According to PBEsol, BaTaNbO6 (space group P-3) has a PBEsol orientation-averaged coefficient of linear thermal expansion α at room temperature in the full quasiharmonic approximation of 5.9 ×10⁻⁶ K⁻¹ and a proportion of the expansion from γ > 0 modes offset by γ < 0 modes at room temperature in PBEsol of 23 %. According to HSE06, AcZn3N3 (space group P63/mmc) has a total magnetic moment per atom of 0.0 μB/atom. At the PBE0 level, RbF3 (space group R-3m) shows a calculated band gap of 5.3 eV. At the r2SCAN+rVV10 level, Pb2SnGeTe4 (space group Cmmm) shows a total magnetic moment per atom of 0.0 μB/atom. According to HSE06, CsPbCl2F (space group Amm2) has a calculated band gap of 3.5 eV. At the r²SCAN level, Sc2Be3P4 (space group P63mc) shows an average volume per atom of 16 Å³/atom. At the HSE06 with spin-orbit coupling level, Na2HgSiTe4 (space group I-42m) shows a signed inversion gap at the HSE06 level (positive if normal, negative if inverted) of 0.85 eV, a SOC-included electronic gap at the HSE06 level of 0.74 eV and a HSE06 topological band gap of 0.00 eV. At the r²SCAN level, Mg2Zr2S5 (space group P-3m1) shows an average volume per atom of 20 Å³/atom. At the r²SCAN level, MgAuBi (space group F-43m) shows an electrical resistivity of a square nanowire 8 nm wide at room temperature (r2SCAN) of 45.7 uOhm cm. According to PBEsol, for the best-conducting or the mean polarisation, Sr2CaCd2 (space group I4/mmm) (wavelength: 633, thickness: 10) has a first plasmon energy Ep (best-conducting or mean polarisation) of 8.04 eV. According to evGW0 from PBE, Na3Br3(ClO2)2 (space group C2/m) has a minimum direct band gap (evGW0) of 4.57 eV. According to r2SCAN with independent particles and vdW-DF3-opt2's gap, where absorption reaches 1 per μm, SrSnS2 (space group Pm) has a photon energy at which the absorption coefficient reaches 1 μm⁻¹ of 0.59 eV. At the r²SCAN level, Mn4BeB4 (space group Immm) shows a rigidity modulus of 168.4 GPa and a Young's modulus (Y) of 380 GPa. At the r²SCAN level, LaB6 (lanthanum hexaboride) (space group Pm-3m) shows a total magnetic moment per atom of 0.0 μB/atom. According to phonons alone in r2SCAN, at 300 K, NiTe (space group R-3m) has an electron MFP at room temperature from r²SCAN of 5.4 nm. At the PBEsol, harmonic level, CsRbF2 (space group Fm-3m) shows a PBEsol frequency of the lowest zone-center optical mode (imaginary given as negative) of 88 cm^-1, a highest zone-centre vibrational frequency in PBEsol neglecting LO–TO splitting of 164 cm^-1, a lowest phonon frequency at cell-doubling q-points (PBEsol, negative if imaginary) of -27 cm^-1, a most negative imaginary-mode wavenumber calculated with the PBEsol functional (0 if none) of -27 cm^-1 and a highest phonon frequency calculated with PBEsol of 242 cm^-1. At the HSE06 level, LiMgN (lithium magnesium nitride) (space group Pnma) shows a calculated Eg (direct) of 3.48 eV. When LiMgN (alloy, Fm-3m) is measured, the band gap is 3.2 eV (photoacoustic spectroscopy). According to HSE06, Ho3TaO7 (space group C2221) (remark: 4f levels left out) has a calculated Eg (direct) of 5.35 eV. According to r²SCAN, rock-salt CdTe (space group Fm-3m) has a D_calc of 7.08 g/cm3, a signed distance to the hull of all other phases (positive above) of 168 meV/atom, an energy of cohesion of 2.07 eV per atom and a density of states at the Fermi energy of 0.42 per eV per atom. Experimentally, CdTe (F-43m) has a cohesive energy of 99 kcal/mol, or 2.15 eV per atom. Experimentally, CdTe (cubic, F-43m) has a density of 5.86 g/cm³. At the r²SCAN level, TiSnO4 (space group Cmm2) shows a signed distance to the hull of all other phases (positive above) of 24 meV/atom. At the r²SCAN level, LuTcB2 (space group Pnma) shows an average volume per atom of 12 Å³/atom. At the r²SCAN level, VOs (space group Pm-3m) shows a total magnetic moment per atom of 0.4 μB/atom. At the r²SCAN level, Ti3Au2C2 (space group R-3m) shows a D_calc of 9.91 g/cm3, a signed distance to the hull of all other phases (positive above) of -10 meV/atom, an energy of cohesion of 5.94 eV per atom and a density of states at the Fermi energy of 0.49 per eV per atom. At the DD-RSH-CAM with spin-orbit coupling level, LiBeSb (space group Pnma) shows a calculated band gap of 0.7 eV. According to G₀W₀@r2SCAN, NaIn2AlTe4 (space group I222) (start: r²SCAN) has a smallest direct energy gap from single-shot GW with r²SCAN orbitals and eigenvalues of 2.13 eV and an offset of the smallest direct gap above the band gap in G0W0 starting from r2SCAN of 0.03 eV. At the r²SCAN level, PdPtCd2 (space group P4/mmm) shows a ΔEf of -0.4 eV per atom. At the r²SCAN level, KScOF2 (space group P4/mmm) shows a Debye-averaged speed of sound of 4.72 km s⁻¹, a longitudinal sound velocity along the fastest direction of 9.79 km s⁻¹, a speed of the slowest acoustic mode in its slowest direction of 3.37 km s⁻¹, a Zac (polycrystalline) of 24.3 MRayl and a Cahill–Watson–Pohl κL,min at room temperature of 1.23 W/mK. At the r²SCAN level, Li3Co2Ge2 (space group R-3m) (NSP calculation) shows an average volume per atom of 13 Å³/atom. At the r²SCAN level, Sr5Hg7Ti12O36 (space group Immm) shows a ΔEf of -2.7 eV per atom. According to r²SCAN, YFeSi2 (space group Cmcm) has a D_calc of 4.98 g/cm3, a signed distance to the hull of all other phases (positive above) of 26 meV/atom, an energy of cohesion of 5.13 eV per atom and a density of states at the Fermi energy of 0.30 per eV per atom. At the r2SCAN+rVV10 level, SrSb2SeF (space group P21/m) shows a total magnetic moment per atom of 0.0 μB/atom. According to HSE06, Zn2SiSe4 (space group I-4) has a calculated Eg (direct) of 2.82 eV.